Computed values

orthorhombic Si3Ge2Sn (010) surface (Imm2, no. 44), 4.0 Å film, hydrogen-capped
functional: PW91
computed lowest direct bandgap: 1.516 eV

α-cristobalite SiO2 (001) surface, 12.4 Å film
functional: HSEsol
computed lowest direct bandgap: 5.404 eV
expt.: bulk SiO2 (P42/mnm): optical gap = 8.75 eV (single crystal, 290 K, optical absorption threshold)